{"compound": "Cr2Pd9Sb", "space_group": "P4/mmm", "system": "neutral chromium monovacancy, 24-atom supercell", "method": "HLE17", "density of states within about 0.4 eV of the Fermi energy [states/eV per atom]": 0.920, "spin polarization near the Fermi level [%]": 37.98, "total magnetic moment per cell [Bohr magnetons]": 12.13, "maximum spin magnetic moment on a single atom [Bohr magnetons]": 4.088}
{"compound": "Fr2NiH3F", "space_group": "Fmm2", "method": "DFT-HSE06", "mean F NN distance [Å]": 1.922}
{"compound": "PdPS", "space_group": "P213", "system": "neutral antisite palladium on the sulfur sublattice, supercell size: 24 atoms, reference: pure elements", "method": "SOGGA11", "remark": "doubtful: it includes the strain energy of another functional's geometry", "energy of formation [eV]": 0.94}
{"compound": "SbSe", "space_group": "C2/m", "system": "sheet, 1 layer", "method": "DFT (LDA)", "density of states within about 0.2 eV of the Fermi energy [states/eV per atom]": 0.051}
{"compound": "SrZnO2 (010)", "space_group": "Pna21", "system": "10.8 Å slab", "method": "HISS", "theoretical band gap E_g [eV]": 4.15, "lab value": "SrZnO2 (Pnma): band gap 3.95 eV (nanostructure, optical absorption edge)"}
{"compound": "ordered Cd0.25Zn0.75Te (010)", "space_group": "Cm", "system": "6.5 Å slab", "method": "DFT-HSE06", "theoretical E_g (direct) [eV]": 2.520}
{"compound": "ordered Cd0.5Hg0.5Se", "space_group": "P3m1", "system": "neutral antisite cadmium on the mercury sublattice (site 2 of 3), 36-atom supercell", "method": "DFT-HSE06", "theoretical largest E_g near the Fermi energy [eV]": 0.593, "theoretical HOMO-LUMO energy gap ΔE_HL [eV]": 0.593}
{"compound": "CrTiHfN3", "space_group": "Cm", "system": "titanium-site iron (site 1 of 2), 1-in-6 replacement", "method": "DFT-PBEsol", "density of states within about 0.4 eV of the Fermi energy [states/eV per atom]": 0.379, "spin polarization near the Fermi level [%]": -22.92, "total magnetic moment per cell [Bohr magnetons]": 14.33, "maximum spin magnetic moment on a single atom [Bohr magnetons]": 2.800}
{"compound": "Sc2PdAg (110)", "space_group": "P4/mmm", "system": "11.7 Å slab", "method": "vdW-DF3-opt2", "remark": "doubtful: the k-mesh, or the interpolation on it, may be too coarse", "density of states within about 0.2 eV of the Fermi energy [states/eV per atom]": 0.871}
{"compound": "TiSiO4", "space_group": "F-43m", "system": "neutral interstitial hydrogen atom, supercell size: 24 atoms, reference: pure elements", "method": "DFT-PBEsol", "energy of formation [eV]": 2.27}
{"compound": "Bi2Sb4Se4Te5", "space_group": "Cm", "system": "isolated sheet, 1-layer slab", "method": "PET-OMAD-S+D3(BJ) (machine-learned potential)", "formation energy [eV atom⁻¹]": -0.08}
{"compound": "Sr3AsBi (100)", "space_group": "Pmmn", "system": "9.6 Å slab", "method": "DFT (LDA)", "VBM depth below vacuum [eV]": 4.08}
{"compound": "Fe3Ni8", "space_group": "C2/m", "method": "DFT-r2SCAN", "a-axis lattice constant [Å]": 7.880, "unit-cell parameter b [Å]": 3.488, "lattice parameter c [Å]": 9.023, "calculated density [g/cc]": 8.849, "⟨d_NN⟩ [Å]": 2.464, "lattice parameter β (conventional cell) [°]": 105.4}
{"compound": "CuBS2", "space_group": "I-42d", "method": "DD-RSH-CAM", "theoretical largest E_g near the Fermi energy [eV]": 3.157, "theoretical HOMO-LUMO energy gap ΔE_HL [eV]": 3.157, "lab value": "optical gap 3.61 eV (at an unstated temperature, by diffuse reflectance, on a powder)"}
{"compound": "Ni6InSb", "space_group": "P4/mmm", "system": "nickel-site iron (next to 4 In and 8 Ni), 1-in-24 replacement", "method": "PBEsol+DMFT", "max. long-lived d moment (PM state) [Bohr magnetons]": 2.390, "largest instantaneous d-shell moment m_inst [Bohr magnetons]": 2.620}
{"compound": "Zr4Sn2CN", "space_group": "P-3m1", "system": "neutral antisite tin on the zirconium sublattice (next to 3 C), 32-atom supercell", "method": "DFT-r2SCAN", "average outward relaxation of the first-neighbor shell around the defect [Å]": 0.074, "maximum atomic displacement in the host lattice [Å]": 0.083}